Calculated properties

According to SOGGA11, AlAs₃BGa (P3m1, #156) (-1.5% biaxial strain in the (0001) plane) has a volume per atom of 19.2 Å³ per atom. According to r2SCAN+rVV10, HfTe₂ (P6₃mc, #186) (remark: without LO-TO splitting) has an ω_max(Γ) of 188 cm^-1. According to GGA-PBEsol, AlOY₃ (Pm3̄m, #221) has an electron-phonon resistivity at 300 K of 24.2 uOhm cm. According to SevenNet-0 (machine-learned potential), CaAl2O4 (P21/m) has a volume per atom of 10.7 Å³ per atom. Experiment gives CaAl2O4 (P21/c) a volume of 12.76 Å³/atom (diffraction). At the PET-OMat-S (machine-learned potential) level, AgAuSr (P6̄m2, #187) shows a Voigt–Reuss–Hill shear modulus of 15.20 GPa, an E_VRH of 40.79 GPa, an elastic modulus C11 of 82.61 GPa, an elastic modulus C12 of 59.01 GPa, an elastic modulus C13 of 27.73 GPa and an elastic modulus C33 of 40.87 GPa. According to r²SCAN, Bi₂O₆TiZn (R3, #146) has a D_calc of 8.153 g/cc, a mean nearest-neighbour distance of 2.003 Å, a unit-cell edge length a of 5.616 Å, a unit-cell edge length c of 14.03 Å and an average Ti-site bond length (6 nearest neighbors) of 1.992 Å. At the SevenNet-0 (machine-learned potential) level, InScTi2Ag2 (I4mm) shows an E_form of -0.10 eV atom⁻¹. At the PET-OMat-S (machine-learned potential) level, CrMoV₂ (F4̄3m, #216) (remark: without LO-TO splitting) shows an ω_max(Γ) of 300 cm^-1. At the evGW0@r2SCAN level, ordered Cd₀.₅Hg₀.₅Te (P4̄m2, #115) (3 + 3 superlattice) shows a theoretical band-gap energy of 0.56 eV. At the LDA level, TiPdAu (I4mm) shows an electronic density of states near the Fermi level (within about 0.2 eV) of 0.536 states/eV per atom and a Fermi velocity averaged over the Fermi surface of 3.541 10⁵ m/s. According to r²SCAN, AgBiK₂Rb₃Sb (R3m, #160) has an E_form of -0.50 eV atom⁻¹. At the GGA-PBEsol level, MgZn5SSe5 (Pm) shows a volume per atom of 22.4 Å³ per atom. According to PET-OMat-S (machine-learned potential), In4BAs4Sb (R3m) has a Voigt–Reuss–Hill shear modulus of 15.13 GPa, an E_VRH of 41.13 GPa, an elastic modulus C11 of 60.31 GPa, an elastic modulus C12 of 44.45 GPa, an elastic modulus C13 of 32.85 GPa and an elastic modulus C33 of 103.4 GPa. According to HSE06, Br₆CaCs₂Mn (P3̄m1, #164) has a D_calc of 3.744 g/cc, a mean nearest-neighbour distance of 2.964 Å, a unit-cell edge length a of 7.866 Å, a unit-cell edge length c of 6.953 Å and an average Ca-site bond length (6 nearest neighbors) of 2.873 Å. According to GGA-PBEsol, Ba₂CaS₃ (Immm, #71) has a direction-averaged hole mass mh (harmonic mean) of 0.546 m0, a Voigt–Reuss–Hill shear modulus of 28.49 GPa, an E_VRH of 71.65 GPa, a ν_VRH of 0.258 and a polycrystalline P-wave velocity of 4.696 km/s. According to HSE06, NiSi₂ (Fm3̄m, #225) (remark: without LO-TO splitting) has an ω_max(Γ) of 334 cm^-1. At the GGA-PBEsol level, rock-salt PbTe (Fm3̄m, #225) (+2.25% uniaxial strain along [110]) shows a min. optical phonon freq. at Γ (imag. as negative) of 30.37 cm^-1. At the HSE06 level, Ga₂SrTbZn₂ (P3̄m1, #164) shows a net spin moment of 1.02 μB per atom. At the PET-OMAD-S (machine-learned potential) level, Mo₂NbV (F4̄3m, #216) shows an E_form of -0.08 eV atom⁻¹. At the GGA-PBEsol level, As₂B₇Sb₅ (R3m, #160) (remark: doubtful) shows an average high-frequency dielectric constant of 11.12 and a directionally averaged long-wavelength refractive index of 3.334. According to LDA, As₃Mg₃W (Cmcm, #63) has a volume per atom of 19.1 Å³ per atom. At the GGA-PBEsol level, Al₄CuIr₂Pt (C222, #21) shows a min. optical phonon freq. at Γ (imag. as negative) of 82.74 cm^-1, an electron-phonon coupling constant λ of 0.229 and an electron MFP at 300 K of 11.84 nm. At the PBEsol+U level, HgSeTeZn (Cm, #8) shows a theoretical band-gap energy of 0.00 eV. At the r²SCAN level, Cu₃HfS₄ (P4̄3m, #215) shows a volume per atom of 21.2 Å³ per atom. According to r²SCAN, ordered SrSe₀.₅Te₀.₅ (R3̄m, #166) has a Voigt–Reuss–Hill shear modulus of 25.71 GPa, an E_VRH of 63.34 GPa, an elastic modulus C11 of 71.25 GPa, an elastic modulus C12 of 20.15 GPa and an elastic modulus C13 of 26.49 GPa. At the GGA-PBEsol level, delafossite AgAlO₂ (R3̄m, #166) (-1.6% biaxial strain in the (0001) plane) shows a volume per atom of 10.7 Å³ per atom. Experiment gives unstrained AgAlO2 (P63/mmc) a volume of 11.09 Å³/atom (diffraction). At the HSE06+BSE level, Ba₂O₆SSr (Fm3̄m, #225) (at 3 GPa) shows a lowest direct exciton binding energy of 0.687 eV and a refractive index at 589 nm including excitonic effects of 2.043. At the LDA level, As₂In₅PSb₂ (C2/m, #12) (+6.75% shear strain between [001] and [010]) shows an electronic density of states near the Fermi level (within about 0.2 eV) of 0.508 states/eV per atom. According to GGA-PBEsol, Ca₄MgSTe₄ (Immm, #71) has an incompressibility of 45 GPa. According to HSE06, BiKO₆Sn₂ (P4mm, #99) has a theoretical band-gap energy of 2.90 eV. At the GGA-PBEsol level, AuIn₂Pd (P3̄m1, #164) (-1.5% biaxial strain in the (0001) plane) shows an electronic density of states near the Fermi level (within about 0.2 eV) of 0.434 states/eV per atom, a Fermi velocity averaged over the Fermi surface of 8.949 10⁵ m/s, a ΔE vs. the undeformed cell of 4.657 meV/atom and an average in-plane stress (σxx + σyy)/2 (tensile > 0) of -2.297 GPa. At the PET-OMAD-S (machine-learned potential) level, Co₂CuNb (Fm3̄m, #225) (+1.5% biaxial strain in the (001) plane) (remark: without LO-TO splitting) shows an ω_max(Γ) of 238 cm^-1.